formula, symmetry, case, functional, result, observed
disodium trititanate (Na2Ti3O7), "P2_1/m, monoclinic", -, vdW-DF2, calculated minimum direct band gap 2.92 eV, "optical gap = 3.7 eV (pristine, undoped, UV-vis diffuse reflectance)"
spinel cadmium thioindate, -, -, r2SCAN+rVV10, cell volume per atom 22.9 A^3/atom, volume = 22.48 Å³/atom (diffraction)
orthorhombic gadolinium scandium oxide, -, -, r2SCANh, ΔE_f -3.83 eV per atom, -
CsCl-type AlPd, -, r2SCAN-optimized structure, RPA, ΔE_f -0.89 eV per atom, AlPd (phase not stated): formation enthalpy = -39 kcal/mol (298 K)
B2 RuZr, -, -, r2SCAN+D4, ΔE_f -0.71 eV per atom, formation enthalpy = -150 kJ/mol (calorimetry)
sellaite (magnesium difluoride), -, -, HSEsol, high-frequency dielectric constant 1.94, electronic permittivity = 1.9 (rutile)
Cu2Mg, "Fd-3m, cubic", -, DFT (PBEsol), cell volume per atom 13.9 A^3/atom, volume = 14.42 Å³/atom (diffraction)
GaCl3, C2/m, -, DFT-LDA, calculated band gap E_g 3.83 eV, -